Calculated properties

compound & space group & system & theory & remark & result & experimental value \\
\hline
Ag$_2$Cs$_4$AsSb & Amm2 & - & mBJ & - & directional harmonic mean hole mass ⟨1/m$_h$*⟩⁻¹ 1.753 m_0 & - \\
SnS2 & Fd-3m & at 3 GPa & LDA & - & directional harmonic mean hole mass ⟨1/m$_h$*⟩⁻¹ 0.752 m_0 & - \\
InZnSbTe & R3m & on the lattice of ZnInAsTe & LDA & - & directional harmonic mean hole mass ⟨1/m$_h$*⟩⁻¹ 0.122 m_0 & - \\
SnI$_2$O$_3$S$_2$ & P3$_1$21 & - & TM & - & directional harmonic mean hole mass ⟨1/m$_h$*⟩⁻¹ 1.271 m_0 & - \\
BaGa4O7 & Pmn21 & -1% biaxial strain in the (001) plane & r²SCAN & - & directional harmonic mean hole mass ⟨1/m$_h$*⟩⁻¹ 2.544 m_0; strain energy E$_s$ 1.195 meV atom⁻¹; average of the two in-plane principal stresses (tension taken as positive) -1.006 GPa & - \\
hexagonal cadmium telluride & - & - & LDA & - & directional harmonic mean hole mass ⟨1/m$_h$*⟩⁻¹ 0.159 m_0 & CdTe (F-43m): hole mass = 0.72 mₑ (of the heavy hole) \\
PtNiF$_6$ & P312 & - & r²SCAN & doubtful & directional harmonic mean hole mass ⟨1/m$_h$*⟩⁻¹ 6.456 m_0 & - \\
InTlCl$_6$ & C2 & -3.6% biaxial strain in the (001) plane, other dimensions held & r2SCAN+D3(BJ) & doubtful & directional harmonic mean hole mass ⟨1/m$_h$*⟩⁻¹ 1.955 m_0 & - \\
RuMg$_2$H$_6$ & Fm$\bar{3}$m & +2% uniaxial strain along [111] & PBEsol & doubtful: two programs disagree under PBEsol & directional harmonic mean hole mass ⟨1/m$_h$*⟩⁻¹ 8.525 m_0 & - \\
TiK2Br4I2 & #12 & under 1.5 GPa pressure & WC & - & directional harmonic mean hole mass ⟨1/m$_h$*⟩⁻¹ 0.950 m_0 & - \\
C$_8$H$_{18}$N$_4$O$_6$ & P2$_1$/c & at 1 GPa & N12 & - & directional harmonic mean hole mass ⟨1/m$_h$*⟩⁻¹ 6.110 m_0 & - \\
Sc5CuSe6S2 & R3m & - & PBEsol & - & directional harmonic mean hole mass ⟨1/m$_h$*⟩⁻¹ 0.947 m_0 & - \\
carbonyl sulfide (COS) & R3m & - & rev-vdW-DF2 & - & directional harmonic mean hole mass ⟨1/m$_h$*⟩⁻¹ 3.679 m_0 & - \\
potassium manganese chloride (KMnCl$_3$) & Pm$\bar{3}$m & -3% biaxial strain in the (111) plane & r2SCAN+rVV10 & doubtful & directional harmonic mean hole mass ⟨1/m$_h$*⟩⁻¹ 1.093 m_0 & - \\
Cs2AuAs & Cmcm & on the lattice of Cs2AuSb & TASK & - & directional harmonic mean hole mass ⟨1/m$_h$*⟩⁻¹ 1.393 m_0 & - \\
barium titanate (BaTiO$_3$) & Amm2 & +4.5% shear strain between [010] and [100] & vdW-DF-C09 & doubtful & directional harmonic mean hole mass ⟨1/m$_h$*⟩⁻¹ 1.143 m_0 & - \\
TiSOCl$_6$ & P$\bar{1}$ & at 3 GPa & rev-vdW-DF2 & - & directional harmonic mean hole mass ⟨1/m$_h$*⟩⁻¹ 2.372 m_0 & - \\
ZrZnCu$_2$Se$_4$ & I$\bar{4}$2m & - & PBEsol & doubtful & directional harmonic mean hole mass ⟨1/m$_h$*⟩⁻¹ 1.573 m_0 & - \\
red lead (Pb$_3$O$_4$) & Pbam & -1% biaxial strain in the (001) plane & r²SCAN & - & directional harmonic mean hole mass ⟨1/m$_h$*⟩⁻¹ 0.502 m_0; strain energy E$_s$ 0.923 meV atom⁻¹; average of the two in-plane principal stresses (tension taken as positive) -0.893 GPa & - \\
CHN$_5$O$_3$ & Cc & - & TASK & doubtful & directional harmonic mean hole mass ⟨1/m$_h$*⟩⁻¹ 4.533 m_0 & - \\
sulfur (S) & Cmcm & at 1.5 GPa & rev-vdW-DF2 & - & directional harmonic mean hole mass ⟨1/m$_h$*⟩⁻¹ 0.456 m_0 & - \\
C$_4$H$_{10}$N$_4$Se$_2$ & P2$_1$/c & - & r2SCAN+D3(BJ) & - & directional harmonic mean hole mass ⟨1/m$_h$*⟩⁻¹ 1.370 m_0 & - \\
CdHgSSe & P3m1 & - & r²SCAN & doubtful: the gap is so narrow that the bands may be inverted & directional harmonic mean hole mass ⟨1/m$_h$*⟩⁻¹ 0.089 m_0 & - \\
InVO4 & I41/a & +1.5% shear strain between [100] and [001] & rMS-RPBEl & doubtful & directional harmonic mean hole mass ⟨1/m$_h$*⟩⁻¹ 1.854 m_0 & - \\
Ca2ZrO4 & I4/mmm & - & MS1 & - & directional harmonic mean hole mass ⟨1/m$_h$*⟩⁻¹ 1.452 m_0 & - \\
ordered Mg$_{1.5}$Zn$_{1.5}$P$_2$ & P$\bar{4}$3m & - & PBEsol & - & directional harmonic mean hole mass ⟨1/m$_h$*⟩⁻¹ 0.248 m_0 & - \\
ZnGa4As4S & R3m & - & EV93 & - & directional harmonic mean hole mass ⟨1/m$_h$*⟩⁻¹ 0.182 m_0 & - \\
selenium hexafluoride (SeF$_6$) & Im$\bar{3}$m & at 6 GPa & vdW-DF & doubtful & directional harmonic mean hole mass ⟨1/m$_h$*⟩⁻¹ 4.746 m_0 & - \\
ZnPb$_2$O$_2$Cl$_2$ & C2/m & - & HLE17 & - & directional harmonic mean hole mass ⟨1/m$_h$*⟩⁻¹ 1.783 m_0 & - \\
K$_5$HBr$_4$ & R$\bar{3}$m & - & r²SCAN & - & directional harmonic mean hole mass ⟨1/m$_h$*⟩⁻¹ 6.067 m_0 & - \\
ZnBa$_3$P$_2$O & P4/mmm & at 4.5 GPa & HLE17 & - & directional harmonic mean hole mass ⟨1/m$_h$*⟩⁻¹ 0.467 m_0 & - \\
Ge2H7NS & Cc & - & rVV10 & - & directional harmonic mean hole mass ⟨1/m$_h$*⟩⁻¹ 1.748 m_0 & - \\